Within CHGNet 0.3.0 (machine-learned potential), hexagonal diamond Si (P6_3/mmc) is found to have an incompressibility of 85 GPa. In experiments on Si (Fd-3m), the bulk modulus is 99 GPa (experimental reference value).
Within DFT-PBEsol, cubic perovskite SrFeO3 (Pm-3m) is found to have an incompressibility of 169 GPa. In the lab, it shows a bulk modulus of 146 GPa.
Within PET-OMAD-S (machine-learned potential), Br6CsLi4Rb (C2/m) is found to have an incompressibility of 20 GPa.
wurtzite AsGa was studied in Tersoff (force field), where its incompressibility equals 74 GPa. In the lab, AsGa (zincblende, F-43m) shows a bulk modulus of 75.3 GPa.
ordered Sc0.5In0.5N (P3m1) was studied in DFT-PBEsol, where its incompressibility equals 139 GPa.
Within DFT (LDA), ordered Sn0.5Ge0.25Si0.25 (Pmm2) is found to have an incompressibility of 60 GPa.
Within DFT (r2SCAN), Al is found to have an incompressibility of 93 GPa. In experiments on it, the bulk modulus is 75.5 GPa (293 K).
Bi2LiO7Sc (C2) was studied in SevenNet-0 (machine-learned potential), where its incompressibility equals 74 GPa.
Within PET-OMAD-S (machine-learned potential), cubic Na3PSe4 (I-43m) is found to have an incompressibility of 23 GPa.
Within DFT (LDA), Cd4O4SbY (P4/mmm) is found to have an incompressibility of 95 GPa.
Within DFT-PBEsol, chalcopyrite GaLiTe2 is found to have an incompressibility of 29 GPa.
Au3Co2Fe2Pt (P4mm) was studied in EAM (force field), where its incompressibility equals 186 GPa.